Computed values

O substituting for N (next to 3 Si) in hexagonal Ge₃N₈Si₃ (P6̄) (1 in 16) was studied in PBE+D2 (remark: doubtful: it includes the strain energy of another functional's geometry), where its substitution energy E_sub equals 0.59 eV.

The (101̄0) surface of hexagonal CMo (P6₃/mmc) (10.0 Å film) was studied in DFT-PBEsol, where its DOS near EF (about ±0.2 eV) equals 0.395 states/eV per atom.

Within DFT-PBEsol, monoclinic BeCd₄Se₂Te₃ (Cm) is found to have a volume per atom of 29.0 Å^3/atom.

A sheet of InTe was studied in DFT-r2SCAN, where its length of lattice vector a equals 4.338 Å, its b equals 7.507 Å, its mean nearest-neighbor separation equals 2.823 Å, its geometric thickness (center to center of the outermost atoms) equals 5.535 Å and its mean separation ⟨d⟩ between indium and its 4 closest neighbors equals 2.839 Å.

The (112̄0) surface of rhombohedral GaInNSb (R3m) (7.8 Å film) was studied in DFT (LDA), where its E_vac − E_VBM equals 4.56 eV.

Within DFT-HSE06, the (101̄0) surface of wurtzite HgTe (16.0 Å film) is found to have an E_vac − E_VBM of 5.23 eV. Experimentally, HgTe (F-43m) has an ionisation energy of 5.5 eV (photoelectric threshold).

Within revPBE, a neutral O interstitial in wurtzite OZn (36-atom cell, O-rich) (remark: doubtful: it includes the strain energy of another functional's geometry) is found to have a defect formation enthalpy ΔHf of 2.66 eV.

Within DFT-PBE, the (110) surface of LaOF (F-43m) (8.2 Å film) is found to have an electron affinity of 1.11 eV.

The (001) surface of tetragonal Au₂Ti (I4/mmm) (8.5 Å film) was studied in DFT-PBEsol, where its mean nearest-neighbor separation equals 2.773 Å, its geometric slab thickness excluding atomic radii equals 7.017 Å and its shortest interatomic distance equals 2.765 Å.

Within MACE-MPA-0+D3(BJ) (machine-learned potential), the (112̄0) surface of wurtzite MgTe (6.8 Å film) is found to have a surface formation energy of 0.46 J/m^2.

Within DFT-PBEsol, Ta4VC5 (R-3m) is found to have a DOS near EF (about ±0.4 eV) of 0.364 states/eV per atom.

Within PBE+D3(BJ), orthorhombic Ca₁₂GeO₄Si₃ (Pmm2) is found to have a formation energy per atom of -1.55 eV/atom.

I substituting for S in a sheet of In₆S₂Se₃Te (1 in 6) was studied in DFT-PBEsol (remark: doubtful), where its E_vac − EF equals 3.98 eV.

Within DFT-r2SCAN, Sn substituting for Ni in orthorhombic CuNiO₄ (Imma) (1 in 4) (remark: doubtful: a missing or small moment may come from starting with too little spin, or none) is found to have a DOS near EF (about ±0.4 eV) of 0.537 states/eV per atom.

Mg substituting for Cd in Ti2CdPb (Pmmm) (1 in 8) was studied in DFT-PBE, where its length of lattice vector a equals 3.079 Å, its b equals 4.252 Å, its cell parameter along the c axis equals 6.071 Å, its average distance from the dopant site to its 12 nearest neighbors equals 3.017 Å and its ΔV/V (per-atom volumes) equals -0.034 %.

A neutral As interstitial in triclinic AlAs₄Ga₃ (P1) (32-atom cell) was studied in DFT-PBE, where its total spin moment per cell equals 0.911 μ_B and its highest spin magnetic moment among all atomic sites equals 0.127 μ_B.

The (111) surface of vacancy-ordered double perovskite Cs₂I₆Sn (20.9 Å film) was studied in DFT (LDA), where its E_vac − E_VBM equals 5.89 eV. In experiments on Cs2I6Sn (Fm-3m), the ionisation energy is 5.94 eV (powder, 300 K, UPS).

Within DFT-PBEsol, a neutral Si vacancy in stishovite (SiO2) (P42/mnm) (24-atom cell, O-rich) is found to have a defect formation enthalpy ΔHf of 5.69 eV.

Within DFT-PBEsol, trigonal AsGa₂InSb₂ (P3m1) is found to have a length of lattice vector a of 4.316 Å and a cell parameter along the c axis of 10.63 Å.

Within DFT-r2SCAN, the (100) surface of tetragonal O₂Zr (P4₂/nmc) (10.8 Å film) is found to have an E_vac − E_VBM of 6.04 eV.

Within DFT-r2SCAN, the neutral Rh vacancy in hexagonal AlRh₃ (P6₃/mmc) (24-atom cell) is found to have an average nearest-neighbor outward relaxation at the defect site of -0.030 Å and a maximum host-atom displacement of 0.062 Å.

A neutral P-on-As antisite defect (site 1 of 2) in trigonal Al₃As₂P (P3m1) (54-atom cell, from the pure elements) was studied in revPBE+D3 (remark: doubtful: it includes the strain energy of another functional's geometry), where its defect formation enthalpy ΔHf equals -0.30 eV.

Within DFT-PBE, the (112̄0) surface of rhombohedral GeSi₂Sn (R3m) (8.2 Å film, hydrogen-capped) is found to have an electron affinity of 3.47 eV.

AuP2I (Pmma) was studied in PET-OMAD-S (machine-learned potential) (remark: doubtful: it relaxed to a cell whose proportions differ from the given one's by over 8%), where its formation energy per atom equals 0.06 eV/atom.